crystal	symmetry	system	theory	result	measured
TaNbGa6	P4/mmm	-1.5% biaxial strain in the (001) plane	DFT (PBEsol)	volume 15 Å³ per atom	-
YAlO3	I4/mcm	-	revPBE	mean electron mass 0.65 electron masses	-
Cd2ZnTe3	I-4m2	-	Stillinger-Weber (force field)	volume 32 Å³ per atom	-
TiVN2	P-6m2	under 4 GPa pressure	DFT (PBEsol)	volume 9 Å³ per atom	-
CoNiBr4	-	free-standing 2D crystal	HSE06 hybrid DFT	net moment 0.8 μB per atom	-
TaWNb	P3m1	-	DFT (PBE)	density 14.11 g/cm³; mean distance to the nearest neighbour 2.753 Å; lattice constant a 3.096 Å; lattice constant c 6.490 Å; mean distance from the Nb site to its 12 nearest neighbours 2.963 Å	-
CsKPdF6	F-43m	-	DFT (PBEsol)	lowest optical phonon at the zone centre (negative if imaginary) 40.68 cm⁻¹	-
In4AlNAs4	Cm	-	r2SCAN meta-GGA	computed band gap 0.0 eV	-
elpasolite Cs2NaBiF6	-	-	DFT (PBE)	volume 20 Å³ per atom	volume = 19.40 Å³/atom (diffraction)
WMoS4	Pm	+1.5% isotropic strain within the (001) plane	r2SCAN meta-GGA	computed band gap 0.8 eV	unstrained WMoS4 (alloy, P63/mmc): band gap = 1.4 eV (photoluminescence at ambient conditions)
Sn2ZrPbO6	Fm-3m	-	MACE-MPA-0 (machine-learned potential)	energy of formation -1.6 eV per atom	-
GeS	-	free-standing 2D crystal	DFT (PBEsol)	ionization potential 4.5 eV	-